DFT results

Crystal, Space group, System, Functional, Remark, E_vac − E_VBM [eV], lab value
β-silver telluride, -, "(010) surface, 4.5-Å-thick slab", r²SCAN+D4, -, 4.5, -
hexagonal lanthanum chloride, -, "(0001) surface, 6.6-Å-thick slab", r²SCAN+D3(BJ), -, 7.3, -
MgZnO2, P3m1, "(11-20) surface, 4.9 Å film", GGA-PBEsol, -, 5.6, -
silicon nitride, -, "(0001) film, thickness ≈ 7 Å, P substituted for the outermost N", GGA-PBEsol, -, 5.6, -
rutile SnO2, P42/mnm, "(100) surface, 12.0 Å film", HSE06@PBE, -, 9.4, SnO2 (P42/mnm): ionisation energy = 7.9 eV
HgZnSeTe, "R3m, rhombohedral", "(11-20) surface, 4.4-Å-thick slab", PBE+D4, -, 5.3, -
lanthanum yttrium oxide, "P3m1, trigonal", "(11-20) surface, 7.6-Å-thick slab", LDA, -, 4.5, -
PbSnSTe, "R3m, rhombohedral", "(11-20) surface, 4.3-Å-thick slab", LDA, -, 4.9, -
antifluorite potassium hexabromoplatinate, -, "(111) surface, 6.1-Å-thick slab", PW91, -, 6.4, -
alpha-tin monoxide, -, "sheet, 1L", LDA, -, 5.5, "SnO (P4/nmm): ionisation energy = 4.65 eV (film, p-type, measured in air, photoelectron spectroscopy in air)"
wurtzite silicon carbide, -, "(10-10) surface, 8.0 Å thick hydrogen-passivated film", optB88-vdW, -, 5.1, -
Sn₂SeSO₈, -, sheet, optB88-vdW, doubtful, 8.2, -
MoSeTe, "P-3m1, trigonal", "sheet, layer count 4", PBE+D2, -, 4.1, -
ordered Cd₀.₅Mg₀.₅O, "R-3m, rhombohedral", "(10-10) surface, 3.6-Å-thick slab", GGA-PBE, -, 4.8, -
β-gallium(II) sulfide, -, "sheet, layer count 3", HSE06@PBE, -, 6.3, GaS (P63/mmc): ionisation energy = 6.5 eV
ZrO2, Pca21, "(100) surface, 8.0 Å film", HSE06@PBE, -, 8.4, -
orthorhombic Sb2Se3, Pnma, "sheet, 1 layer", TPSS, -, 5.2, "Sb2Se3 (orthorhombic, Pbnm setting, Pnma): ionisation energy = 5.13 eV ((100) face, XPS valence band edge and secondary electron cut-off)"
alpha-platinum dioxide, "P-3m1, trigonal", "sheet, 1L", LDA, -, 7.4, -
GaAl₂P₃, "I-4m2, tetragonal", "(100) surface, 7.8-Å-thick slab", HSE06@PBE, -, 6.1, -
PbCdSSe, "R3m, rhombohedral", "(11-20) surface, 8.1-Å-thick slab", GGA-PBEsol, -, 4.8, -
high-pressure rhombohedral KO₃Cl, -, "(11-20) surface, 5.7-Å-thick slab", GGA-PBE, -, 6.6, -
TaVO₅, "P2₁/m, monoclinic", "(010) surface, 9.3-Å-thick slab", vdW-DF-cx, -, 6.1, -
rutile TiO2, P42/mnm, "(100) surface, 11.5 Å film", optB86b-vdW, -, 7.8, "TiO2 (P42/mnm): ionisation energy = 7.67 eV (single crystal, (110) face, UPS work function plus XPS valence-band edge)"
ordered In₀.₈Al₀.₂As, "R3m, rhombohedral", "(11-20) surface, 8.6-Å-thick slab", RPBE, -, 4.8, -
bismuth telluride, "R-3m, rhombohedral", "sheet, layer count 2", LDA, -, 5.2, Bi2Te3 (R-3m): ionisation energy = 5.3 eV (photoemission threshold)
1T-HfS2, P-3m1, "sheet, 3 layers", GGA-PBE, -, 6.4, -
hexagonal diamond Si, P63/mmc, "(10-11) surface, 10.3 Å film, hydrogen-capped", r²SCAN, -, 4.8, -
β-tin nitride, "P6₃/m, hexagonal", "(0001) surface, 8.6-Å-thick slab", r²SCAN, -, 5.9, Sn3N4 (Fd-3m): ionisation energy = 5.9 eV (film)
Ge4H, -, sheet, HSE06, -, 4.7, -
4H-tin disulfide, "P6₃mc, hexagonal", "sheet, layer count 2", rSCAN, -, 7.1, "SnS2 (P-3m1): ionisation energy = 6.44 eV (single crystal, 300 K, slight surface contamination, possible band bending, XPS)"
ordered SnS₁.₅Se₀.₅, "Pmc2₁, orthorhombic", "sheet, 1L", PBE+D3(BJ), doubtful, 6.4, -
4H-germanium, -, "(0001) surface, 13.4 Å thick hydrogen-passivated film", rSCAN, -, 4.5, -